First-principles data

YTiAl in P4/nmm by DFT-PBEsol -> computed band gap 0.00 eV
monteponite (cadmium oxide) by r2SCAN-L -> volume 13.3 Å³/atom; vs expt.: volume 12.94 Å³/atom (diffraction)